filled skutterudite LaFe4As12: calculated and measured properties

Net moment
- experiment: 0.00353 μB (saturation moment per atom, filled skutterudite)
- calculated, optB86b-vdW: 0.049 μB/atom
- calculated, r²SCAN: 0.056 μB/atom
- calculated, PBE: 0.032 μB/atom

Debye temperature
- experiment: 421 K (polycrystal, calorimetric, relaxation calorimetry)
- experiment: 373 K (calorimetric, Debye term for 16 Fe4As12 atoms, with separate Einstein term for La, specific heat)
- calculated, r²SCAN: 466 K